DFT results

* tetragonal Ir-Co-Pt-Al compound IrCoPtAl [P4mm, #99], (110) surface plane, thickness t = 5.9 Å: HSE theoretical band gap 0.0 eV
* tetragonal Ti-Fe-Al-In compound Ti6Fe4AlIn [I4/mmm, #139]: GGA-PBEsol theoretical band gap 0.0 eV
* orthorhombic Ga5P3As2 [Imm2, #44], (100) surface plane, thickness t = 5.9 Å: r²SCAN theoretical band gap 0.6 eV; vs experiment: bulk GaAs0.4P0.6 (alloy, F-43m): band gap = 2.1 eV (300 K)
* tetragonal GaSb (gallium antimonide) [I-4m2, #119]: HSE theoretical band gap 0.0 eV; vs experiment: GaSb (cubic, F-43m): band gap = 0.7 eV (300 K)
* Y3Sn7 [Cmmm]: r2SCAN+rVV10 theoretical band gap 0.0 eV
* orthorhombic Y2CoAuC (yttrium cobalt gold carbide) [Cmmm, #65]: PBEsol+DMFT theoretical band gap 0.0 eV
* tetragonal Cu2PS4 [I-42m, #121], (101) surface plane, thickness t = 13.8 Å: HSE theoretical band gap 0.0 eV
* CaMgS2 [Cmcm], (001) surface, 13.7 Å film: rSCAN theoretical band gap 3.7 eV